Computed values

compound	space group	system	functional	remark	result	experiment
Na2TlNbO4	I-42m	+2% biaxial strain in the (110) plane, other dimensions held	DFT (LDA)	-	average electron effective mass 0.64 mₑ	-
rhombohedral Be2Zn3SSe4	R3m, #160	-	MACE-MPA-0 (machine-learned potential)	-	enthalpy of formation -0.7 eV per atom	-
monoclinic Ag2CuIn4	C2/m, #12	at a pressure of 3 GPa	DFT-r2SCAN	-	mean atomic volume 20 Å³/atom	-
rhombohedral Sc4Pd3In	R-3m, #166	-	DFT-HSE06	-	C33 170.6 GPa; C44 39.25 GPa; Poisson's ratio (Voigt–Reuss–Hill average) 0.331; longitudinal wave velocity of the polycrystalline aggregate 4.859 km s⁻¹; transverse wave speed cT in a polycrystalline solid 2.445 km s⁻¹; Debye temperature from elastic wave velocities 305.4 K	-
Hf3Ti3CoSeS	P-6	-	DFT-PBEsol	-	enthalpy of formation -0.8 eV per atom	-
Mn2CoSn	F-43m	-	DFT-PBEsol	doubtful	magnetization M 0.8 μ_B/atom	saturation moment per atom 0.745 μB (polycrystal, 5 K, SQUID)
orthorhombic TiMoGe2Si2	F222, #22	-	DFT-HSE06	-	enthalpy of formation -0.4 eV per atom	-
hexagonal CsScS2	P63/mmc, #194	-	HSE06+BSE	-	electron–hole binding energy of the lowest direct excitonic state 0.579 eV; EX (lowest bright state) 2.958 eV; real part of the complex refractive index at 589 nm with excitonic effects 2.643	-